Computed values

chalcopyrite magnesium germanium arsenide
functional: full matrix elements in PBEsol, on HSE06's bands
μ_h from full matrix elements: 580 cm²/(V s)

Sn4As3 (space group R-3m)
functional: rev-vdW-DF2
mean atomic volume: 25.7 Å^3/atom
measured: volume 24.76 Å³/atom (diffraction)

CuPt-ordered GaAlAs2 (space group R3m)
functional: HSE06 hybrid DFT
largest principal value of the lattice thermal conductivity tensor at room temperature (HSE06, phonon BTE): 46.56 W/mK
κ_L enhancement of the isotopically pure crystal over natural abundance at room temperature in HSE06: 1.89 %

MgGaF5 (space group C222_1)
functional: r2SCAN meta-GGA
bulk modulus B_0: 89 GPa

GeTeSe (space group P21/m)
functional: HSE06+D3
remark: without spin-orbit coupling
calculated VBM–CBM gap: 0.00 eV

HgZn3O4 (space group Pmn2_1)
functional: Boltzmann equation in r2SCAN
off-diagonal fraction κ_OD/κ_L at room temperature (BTE, r2SCAN): 5.22 %
maximum-to-minimum directional phonon thermal conductivity ratio at room temperature from the r²SCAN functional: 1.56
κ_lat along the lowest-conductivity axis (T = 300 K, r²SCAN): 3.48 W/mK
mean relative phonon linewidth at room temperature (r2SCAN): 2.0 %
lattice thermal conductivity (κ_xx + κ_yy + κ_zz)/3 at room temperature (r2SCAN, BTE): 4.52 W/mK

Zr2GeTe (space group R3m), (01-12) face
functional: r2SCAN meta-GGA
γ_surf: 1.12 J m-2

Ca2TaMoO6 (space group P21/c)
functional: r2SCAN+U
mean atomic volume: 12.3 Å^3/atom

RuAs12O20 (space group I23)
functional: r2SCAN meta-GGA
interband spacing to the next-higher band at the electron band edge: 0.19 eV
smallest separation ΔE_min to the next band for near-edge hole states: 0.00 eV
lowest hole effective mass in any crystal direction: 3.50 m0
maximum eigenvalue of the hole effective-mass tensor: 3.50 m0
abs(E_v↑ − E_v↓): 0.00 eV
splitting between the top two valence bands at the VBM: 0.00 eV

YGaTe2 (space group P21/m)
functional: DD-RSH-CAM with spin-orbit coupling
calculated minimum direct energy gap less the fundamental gap with the dielectric-dependent range-separated hybrid DD-RSH-CAM: 0.08 eV

MAX-phase Hf2AlC
functional: DFT (PBEsol)
bulk modulus B_0: 144 GPa

YBi3S6 (space group P21/m)
functional: strained cells' levels (r2SCAN, without spin-orbit coupling)
electron deformation potential: 1.9 eV

TbCuO2 (space group R-3m)
functional: r2SCAN meta-GGA
phonon thermal conductivity κ_ph in the direction where it is highest, from the Boltzmann equation with r2SCAN at room temperature: 16.33 W/mK

Y3As2S (space group Immm)
functional: r2SCAN+rVV10
ΔE_f: -2.03 eV/atom

Be5Te3Se2 (space group C2)
functional: HSE06 hybrid DFT
calculated min. direct gap: 3.27 eV

ZnAlSbS (space group R3m)
functional: r2SCAN+rVV10
net magnetic moment μ: 0.00 μB per atom

Rb2CdO2 (space group Pbcn)
functional: r2SCAN meta-GGA
κ_ph,a (300 K, r2SCAN BTE): 0.93 W/mK
b-axis lattice thermal conductivity at room temperature from the Boltzmann transport equation with r2SCAN: 1.11 W/mK
lattice thermal conductivity along [001] at room temperature obtained by solving the BTE with r2SCAN force constants: 1.59 W/mK
Λ_50 at room temperature (phonon BTE, r2SCAN): 8.2 nm
isotope-pure κ_ph at room temperature, averaged over directions (BTE, r2SCAN): 1.22 W/mK
r2SCAN BTE 4ph share of heat-carrying phonon scattering at room temperature: 10.0 %

Cd5OS4 (space group I-4m2)
functional: r2SCAN meta-GGA
κ_ph,a (300 K, r2SCAN BTE): 6.67 W/mK
b-axis lattice thermal conductivity at room temperature from the Boltzmann transport equation with r2SCAN: 6.67 W/mK
lattice thermal conductivity along [001] at room temperature obtained by solving the BTE with r2SCAN force constants: 4.33 W/mK
Λ_50 at room temperature (phonon BTE, r2SCAN): 63.4 nm
isotope-pure κ_ph at room temperature, averaged over directions (BTE, r2SCAN): 6.04 W/mK
r2SCAN BTE 4ph share of heat-carrying phonon scattering at room temperature: 29.1 %

Ca3In2O6 (space group Pmc2_1)
functional: r2SCANh
optical dielectric constant: 3.73
frequency of the softest optical mode at the Brillouin-zone center: 43 cm-1
highest zone-centre vibrational frequency including the LO shift: 633 cm-1

Cd2InMo3Se8 (space group R-3m)
functional: r2SCAN meta-GGA
frequency of the lowest-lying optical mode: 60 cm-1

Ac2Ga2Te (space group R-3m)
functional: rev-vdW-DF2
mass density: 7.86 g/cc
E_hull (compound itself excluded from the hull): -46 meV/atom
DOS(E_F): 0.29 per eV per atom

Sc3ZrN4 (space group Cmmm)
functional: r2SCAN meta-GGA
electrical resistivity of a square nanowire 8 nm wide at room temperature (r2SCAN, with any SOC correction): 25.9 μΩ-cm
electron Drude lifetime τ_D at room temperature from r2SCAN, with spin–orbit correction if any: 17.1 fs
phonon-limited resistivity at 77 K from the Ziman formula (r2SCAN, including any spin-orbit correction): 0.39 μΩ-cm
ω_p (r2SCAN + SOC correction, if any): 5.07 eV
phonon-limited TCR at room temperature (r2SCAN, including any SOC correction): 0.524 % per K
electrical resistivity anisotropy ratio (max/min): 1.01

MnFe5 (space group Amm2)
functional: r2SCAN meta-GGA
mass density: 7.34 g/cc
E_hull (compound itself excluded from the hull): 150 meV/atom
E_coh per atom: 4.28 eV/atom
DOS(E_F): 0.71 per eV per atom

Mg2TiIn4 (space group I4/mmm)
functional: PBEsol with the coupling to phonons
Sommerfeld coefficient: 6.17 mJ/(mol K²)